Computed values

compound	space group	system	theory	remark	result	expt.
Nb₄Se₃	R-3m	-	DFT (PBEsol)	-	density ρ 8.068 g/cc; average nearest-neighbor distance 2.645 Å; cell parameter a 3.274 Å; c-axis lattice parameter 40.48 Å; mean Nb-site bond distance (CN = 6) 2.697 Å	-
BP	P-6m2	-	rev-vdW-DF2	-	density ρ 2.173 g/cc; average nearest-neighbor distance 1.853 Å; cell parameter a 3.210 Å; c-axis lattice parameter 7.156 Å; mean P-site bond distance (CN = 3) 1.853 Å	BP (cubic, F-43m): density 2.97 g/cm³ (theoretical density)
MnPtGeSi	P21	-	DFT (PBE)	-	density ρ 10.14 g/cc; cell parameter a 4.712 Å; lattice constant b 4.678 Å; c-axis lattice parameter 5.214 Å; cell angle beta (conventional cell) 91.62 deg; mean Mn-site bond distance (CN = 4) 2.409 Å	-
GaTaO4	C2	-	DFT-LDA	-	density ρ 5.675 g/cc; average nearest-neighbor distance 1.818 Å; cell parameter a 8.882 Å; lattice constant b 5.646 Å; c-axis lattice parameter 11.30 Å; cell angle beta (conventional cell) 102.8 deg	-
Li₄AgBr₅	R-3m	-	DFT (PBE)	-	density ρ 4.067 g/cc; average nearest-neighbor distance 2.782 Å; cell parameter a 3.946 Å; c-axis lattice parameter 48.62 Å; mean Br-site bond distance (CN = 6) 2.797 Å	-
Al4NPAs2	I-4	-	r2SCAN meta-GGA	-	density ρ 3.434 g/cc; average nearest-neighbor distance 2.125 Å; cell parameter a 5.305 Å; c-axis lattice parameter 10.40 Å; mean first-shell distance at the Al site 1.952 Å	-
ThHf₂O₆	P-31m	-	r2SCAN meta-GGA	-	density ρ 8.958 g/cc; average nearest-neighbor distance 2.115 Å; cell parameter a 5.442 Å; c-axis lattice parameter 4.950 Å; mean Hf-site bond distance (CN = 6) 2.085 Å	-
LaLuAl2O6	Pmma	Pmma order with 33% unlike pairs	DFT (PBE)	-	density ρ 7.217 g/cc; average nearest-neighbor distance 1.985 Å; cell parameter a 5.301 Å; lattice constant b 7.578 Å; c-axis lattice parameter 5.313 Å	-
O'3-NaNiO2	C2/m	-	DFT (PBE)	not the ground state	density ρ 4.611 g/cc; average nearest-neighbor distance 2.022 Å; cell parameter a 5.471 Å; lattice constant b 2.860 Å; c-axis lattice parameter 5.614 Å; cell angle beta (conventional cell) 111.3 deg	density 4.72 g/cm³ (monoclinic low-temperature form), a = 5.319, b = 2.845, c = 5.583 Å (Rietveld refinement of powder X-ray and neutron diffraction, on the paper's own axes)
ordered InP₀.₅As₀.₅	Pm	-	DFT (PBEsol)	-	density ρ 5.207 g/cc; average nearest-neighbor distance 2.574 Å; cell parameter a 7.324 Å; lattice constant b 4.229 Å; c-axis lattice parameter 10.36 Å; cell angle beta (conventional cell) 90.02 deg	-
BaSrHfSnO6	P4/n	-	r2SCAN meta-GGA	-	density ρ 7.383 g/cc; average nearest-neighbor distance 2.195 Å; cell parameter a 5.803 Å; c-axis lattice parameter 8.257 Å	-
TiSnO	P3m1	-	DFT (PBEsol)	-	density ρ 5.387 g/cc; average nearest-neighbor distance 2.308 Å; cell parameter a 3.118 Å; c-axis lattice parameter 6.685 Å; mean O-site bond distance (CN = 3) 1.935 Å	-